* monobromosilane (Cmc2_1), at a pressure of 4 GPa: HSE06+D3 volume per atom 13.7 Å³ per atom
* Zr4CN2 (I-4m2): r2SCAN+D3(BJ)-ATM+SOC E_form -1.46 eV atom⁻¹
* magnesium metasilicate (C2/m), (001)-plane biaxial strain: +1.6%: DFT (r2SCAN) lowest q = 0 optical phonon frequency ν_opt (minus sign if imaginary) 152.3 1/cm, average lattice thermal conductivity at 300 K 23.64 W/(m K), lattice thermal conductivity (κ_xx + κ_yy + κ_zz)/3 at 300 K with one isotope per element 24.07 W/(m K); vs measured: unstrained MgSiO3 (enstatite, Pbca): thermal conductivity = 4.5 W/(m K) (298 K, average of literature measurements, mostly 20-35 C)
* BeCdZn2Se4 (R3m): DFT (PBEsol) directionally averaged hole effective mass (harmonic mean) 0.315 mₑ, Voigt–Reuss–Hill shear modulus 25.86 GPa, Young's modulus E in the Hill approximation 68.21 GPa, single-crystal elastic constant C11 97.57 GPa, single-crystal elastic constant C12 42.22 GPa
* TiNbSiC (P-6m2): DFT (PBEsol) (remark: without LO-TO splitting) ω_max(Γ) 645 1/cm
* Ta3Rh5 (Cmmm), (001)-plane biaxial strain: -0.8%: DFT (PBEsol) volume per atom 14.9 Å³ per atom
* In3GaS3Se3 (R3), (0001)-plane biaxial strain: -3%: DFT (PBEsol) lowest q = 0 optical phonon frequency ν_opt (minus sign if imaginary) 44.32 1/cm
* BaSr3Cl4F4 (I4mm): DFT (r2SCAN) computed band-gap energy 4.83 eV
* Ca2BiI (R-3m): vdW-DF-cx average electron effective mass 0.40 mₑ
* SrTiSi2O7 (Cmcm), +1.5% uniaxial strain along [001]: HISS computed direct band gap 6.918 eV, strain energy 2.367 meV per atom, uniaxial normal stress (compression negative) 4.097 GPa
* AgTlSnCl3F3 (P1): DFT (r2SCAN) average distance from Cl to the nearest atom 2.445 Å
* MgZnO2 (P4/nmm), +1.5% strain applied along the [100] axis: hybrid DFT (HSE06) computed direct band gap 4.642 eV; vs measured: MgZnO2 (alloy, P63mc): band gap = 4.5 eV (film)
* YbMn2Sb2 (P-3m1): LDA (VWN) (remark: not the ground state) electronic DOS in a window of about ±0.2 eV centered on the Fermi energy 1.454 states/eV per atom, spin polarization near E_F -38.50 %, maximum spin magnetic moment on a single atom 3.949 μB; vs measured: ordered moment = 3.6 μB (for Mn, give or take 0.1, by neutron diffraction)
* TeAsCl (P6_3mc), +1.2% strain applied along the [1-100] axis: rVV10 computed direct band gap 0.806 eV
* Hf2ZrSe4Te2 (P3m1): rVV10 K_0 32 GPa
* BeZn5SSe5 (Pm): hybrid DFT (HSE06) computed direct band gap 2.759 eV
* MgZnSe2 (R-3m): DFT (PBEsol) volume per atom 19.3 Å³ per atom
* Cd2BeSSe2 (P3m1): hybrid DFT (HSE06) E_form -0.74 eV atom⁻¹
* In2Ga2AsP3 (P3m1): rev-vdW-DF2 volume per atom 23.9 Å³ per atom
* FeCuC5N6O (I4mm), +2.4% biaxial strain in the (001) plane, other dimensions held: WC computed band-gap energy 0.54 eV
* ScSbS (P4/nmm): vdW-DF-cx volume per atom 21.9 Å³ per atom
* K2Li2MgZnTe4 (Cm): DFT (r2SCAN) mean interatomic distance between zinc and its 4 nearest neighbouring atoms 2.746 Å, mean interatomic distance between magnesium and its 4 nearest neighbouring atoms 2.834 Å
* ZrGe3S2Se6 (Pm): rVV10 computed band-gap energy 0.00 eV
* W3Ru (Fm-3m), on the lattice of Nb3Ru: DFT (LDA) electronic DOS in a window of about ±0.2 eV centered on the Fermi energy 1.154 states/eV per atom, average v_F 3.762 10⁵ m/s